Calculated properties

ordered Ge0.5Si0.5O2 (space group Cmmm), under uniaxial strain of +2% in the [010] direction | DFT (PBEsol) | εs: 14
periclase (magnesium monoxide), P = 20 GPa | DFT (r2SCAN) | εs: 8 [experiment: MgO (Fm-3m) at ambient pressure: static permittivity 9.8 (at 10 GHz)]
In3AlP4 (space group P-43m), -1.2% biaxial strain in the (001) plane | DFT (r2SCAN) | εs: 12
aluminium thiophosphate (space group P-42c), under biaxial strain of +2.4% in the (001) plane | PBE+D3(BJ) | εs: 6
GeHfO4 (space group F-43m) | DFT (PBEsol) | εs: 4
magnesium metavanadate (space group C2/m), P = 4 GPa | DFT (PBEsol) | εs: 20
ordered LiCl0.5Br0.5 (space group P3m1) | DFT (r2SCAN) | εs: 5
tetragonal silver tetraiodomercurate(II), ε_biax = +2.4% in the (001) plane, all other strains zero | DFT (PBEsol) (remark: doubtful) | εs: 9
silver(I) sulfide (space group Cmcm), under biaxial strain of +2.4% in the (100) plane | DFT (PBEsol) (remark: doubtful) | εs: 12 [experiment: unstrained Ag2S (P21/c): static permittivity 10 (300 K)]
ThCN (space group C2/m), under biaxial strain of +1% in the (100) plane | DFT (PBEsol) (remark: doubtful: the cell isn't fully relaxed) | εs: 20
1T-stannic sulfide, under biaxial strain of +1% in the (0001) plane | PBE+D3(BJ) | εs: 16 [experiment: unstrained SnS2 (P-3m1): static permittivity 17.8 (in the basal plane)]
Mg2ZnO3 (space group I4/mmm), +0.8% biaxial strain in the (001) plane | DFT (PBEsol) | εs: 15
tetragonal bismuthyl bromide | PBE+D3(BJ) | εs: 40
rocksalt magnesium monosulfide (space group Fm-3m) | PBEsol+D3(BJ)-ATM | εs: 13 [experiment: static permittivity 11 (rock salt)]
2H-tungsten(IV) selenide (space group P63/mmc) | PBE+D3(BJ) | εs: 13 [experiment: static permittivity 16 (in the basal plane)]
CaCdBr4 (space group P2/m) | PBE+D3(BJ) | εs: 7
cadmium metaarsenate (space group P-31m), under biaxial strain of +3% in the (0001) plane | DFT (PBEsol) | εs: 13
alpha-beryllium monoxide, sheared by +2.25% between the [0001] and [11-20] axes | DFT (PBEsol) | εs: 7 [experiment: unstrained BeO (P63mc): static permittivity 7 (ceramic, at 10 MHz)]
calcite-type gallium orthoborate (space group R-3c) | DFT (PBEsol) | εs: 11
BAlN2 (space group P3m1) | DFT (PBE) | εs: 11
ordered AlP0.25As0.75 (space group P-43m), under uniaxial strain of +2% in the [001] direction | DFT (PBEsol) (remark: doubtful) | εs: 11
ordered Sc0.5In0.5N (space group P4/mmm) | DFT (PBEsol) (remark: doubtful) | εs: 63
Ga2AlP3 (space group P3m1) | DFT (PBE) | εs: 12
AlSb (space group F-43m) | DFT (PBE) (remark: doubtful) | εs: 13 [experiment: static permittivity 12.04]